Simulation summary

| Crystal | Symmetry | System | experiment | Theory | Remark | Result |
|---|---|---|---|---|---|---|
| SnSeTe | P6_3mc | - | - | r2SCAN+rVV10 | - | volume per atom 29.4 A^3/atom |
| ZrCrAu8 | P4/m | on the lattice of ZrTiAu8 | - | r2SCAN | doubtful | spin polarization near the Fermi level 32.20 % |
| BaSrOsH6 | F-43m | - | - | r2SCAN | - | CBM effective mass 0.93 mₑ |
| WMoSiGe3 | Cm | under uniaxial strain of -1% in the [100] direction | - | MACE-MPA-0 (machine-learned potential) | - | frequency of the lowest Γ-point optical mode (negative values denote imaginary frequencies) 124.0 1/cm |
| La4Pt4MgCd | C2/m | - | - | PBEsol | - | volume per atom 23.1 A^3/atom |
| tungsten monohydride | P6_3/mmc | - | - | r2SCAN-L | - | volume per atom 8.9 A^3/atom |
| La2RuLi3 | R-3m | at the lattice parameters of La2RuZn3 | - | LDA | - | density of states N(E) averaged over approximately EF ± 0.2 eV 0.708 states/eV per atom |
| NaRhS2 | P-3m1 | - | - | r2SCAN | - | E_form -0.95 eV atom⁻¹ |
| SiSe2 | Cc | - | - | HSE06@PBE | - | calculated minimum direct energy gap 2.924 eV |
| ScPdIn2 | P4/mmm | - | - | r2SCAN+SOC | doubtful | density of states N(E) averaged over approximately EF ± 0.2 eV 0.653 states/eV per atom |
| ScNbP2 | R-3m | on the lattice of ScZrP2 | - | r2SCAN | - | average nearest-neighbor distance 2.631 Å; mean distance between the niobium site and the 6 closest atoms 2.613 Å |
| SnSi9 | R3m | - | - | HSEsol | - | calculated minimum direct energy gap 1.037 eV |
| TiPtAuAg | I-4m2 | - | - | PET-MAD-S 1.6 (machine-learned potential) | - | volume per atom 16.1 A^3/atom |
| LaAlPAs | P-4m2 | - | - | HSE06 | - | calculated E_gap 0.42 eV |
| Sn2AlNbO6 | Pmm2 | - | - | HSE06 | - | E_form -2.15 eV atom⁻¹ |
| Pd5InAs | P4/mmm | - | - | HSE06 | doubtful: it includes the strain energy of another functional's geometry | E_form -0.70 eV atom⁻¹ |
| Nb2Pd2LiAg | Amm2 | at the lattice parameters of Zr2Pd2LiAg | - | MACE-MPA-0 (machine-learned potential) | - | frequency of the lowest Γ-point optical mode (negative values denote imaginary frequencies) -69.33 1/cm |
| RbMgAgTe2 | I-4m2 | - | - | LDA | - | elastic tensor component C33 43.58 GPa; elastic tensor component C44 9.47 GPa; ν (Hill average) 0.306; aggregate compressional wave velocity VP 2.878 km s⁻¹; transverse elastic wave velocity in the polycrystal 1.523 km s⁻¹; Debye temperature from elastic constants 164.6 K |
| Ca3Zn2Ga | P4/mmm | (100) biaxial strain, ε = -1% | - | PET-OMAD-S (machine-learned potential) | - | volume per atom 23.4 A^3/atom |
| SrAg2SiSSe3 | P1 | - | - | GW (G₀W₀@r2SCAN) | - | calculated E_gap 1.34 eV |
| LaEr2In | P4/mmm | - | - | PBEsol | - | magnetic moment per atom 1.24 Bohr magnetons per atom |
| CuGaGe2O6 | R3 | - | - | PBEsol | - | E_form -1.48 eV atom⁻¹ |
| Ga2B2NAs3 | Cm | - | - | HSE06 | - | volume per atom 15.2 A^3/atom |
| ScVO4 | I41/a | on the lattice of LuVO4 | unstrained ScVO4 (I41/amd): optical gap = 3.49 eV (77 K, lowest band of the luminescence excitation spectrum) | N12-SX | - | calculated minimum direct energy gap 3.962 eV |
| KBe2BO3F2 | R32 | - | volume = 11.78 Å³/atom (diffraction) | rMS-RPBEl | doubtful: it relaxed to a cell whose proportions differ from the given one's by over 8% | volume per atom 13.0 A^3/atom |
| MgNbSb | P4/nmm | - | - | HSE06 | - | E_form -0.39 eV atom⁻¹ |
| Fe3CoMn2 | P4/mmm | - | - | PBEsol | doubtful | elastic tensor component C13 140.0 GPa; elastic tensor component C33 350.2 GPa; elastic tensor component C44 186.9 GPa; maximum local spin moment 1.604 μ_B; ν (Hill average) 0.219; aggregate compressional wave velocity VP 6.761 km s⁻¹ |
| CaGeS2 | Pm | - | - | r2SCAN | - | volume per atom 22.6 A^3/atom |
| InGa3N3As | P3m1 | at the lattice parameters of InAl3N3As | - | HSE06 | - | calculated E_gap 0.00 eV |
| TiTa2Si6 | C222 | - | - | PBEsol | - | resistivity ρ at 300 K 12.7 uOhm cm |
| Cd2BeZnS2Se2 | Pm | - | - | PBEsol | - | ε∞ (isotropic average) 6.509; zero-frequency electronic refractive index (directional average) 2.551 |
| LiAg3ZrSe4 | P-43m | - | - | PBEsol | - | volume per atom 25.2 A^3/atom |